First-principles data

- HfF₄ [I4/mmm]: DFT (r2SCAN) cell volume per atom 13.1 Å³/atom [observed: HfF4 (C2/c): volume = 11.89 Å³/atom (diffraction)]
- LaNiAs [P63/mmc]: DFT (PBE) cell volume per atom 20.7 Å³/atom
- Cs₂Co₂O₅ [Cmce]: DFT (r2SCAN) cell volume per atom 20.6 Å³/atom
- IrTe2Cl [Pca21]: r2SCAN+rVV10 cell volume per atom 24.8 Å³/atom
- ThI₂Cl₂ [C2/c]: r2SCAN+rVV10 cell volume per atom 33.3 Å³/atom
- RbCo₂F₇ [I4₁/amd]: DFT (r2SCAN) cell volume per atom 13.8 Å³/atom
- Rb₃HgClF₄ [P4/mmm]: DFT (r2SCAN) cell volume per atom 24.0 Å³/atom
- Mn₃CSb [R-3m]: DFT (r2SCAN) cell volume per atom 13.9 Å³/atom